First-principles data

Sc3SiSe2 (C2/c), H(i)⁰, relative to the pure elements, supercell of 36 atoms / PET-OMAD-S (machine-learned potential) / formation energy E_f 0.2 eV
(110) Ru2RhNi2Al5 surface (P4mm), t_film = 4.2 Å / PET-OMat-S (machine-learned potential) / surface energy σ 1.9 J/m²
(001) orthorhombic perovskite CaCrO3 surface, t_film = 5.2 Å / DFT (PBEsol) (remark: not the ground state) / net magnetic moment μ 0.4 μ_B/atom
AuGaTe2 (P1), I(Te) (site 1 of 4), 1 out of 12 / HSE06+D3(BJ) / computed electronic gap between occupied and empty levels 0.000 eV
Zr4NiAg (P4/mcc) / DFT (PBEsol) / heat of formation -0.2 eV atom⁻¹
Sr2MnGe2O7 (P-421m), neutral Ge-on-Sr antisite, 48-atom cell / r2SCAN+rVV10 / computed largest eigenvalue gap in the neighborhood of the Fermi level 1.764 eV / computed electronic gap between occupied and empty levels 1.764 eV; vs measured: undoped Sr2MnGe2O7 (P-421m): band gap 3.5 eV (powder, diffuse reflectance)
(010) ordered Si0.5Ge0.5 surface (Cm), H-capped slab of thickness 3.9 Å / HSE06@PBE / conduction band minimum below the vacuum level 2.6 eV
CuSnBi (F-43m), Sb(Sn), 1 out of 8 / r2SCAN+SOC / substitution energy 0.2 eV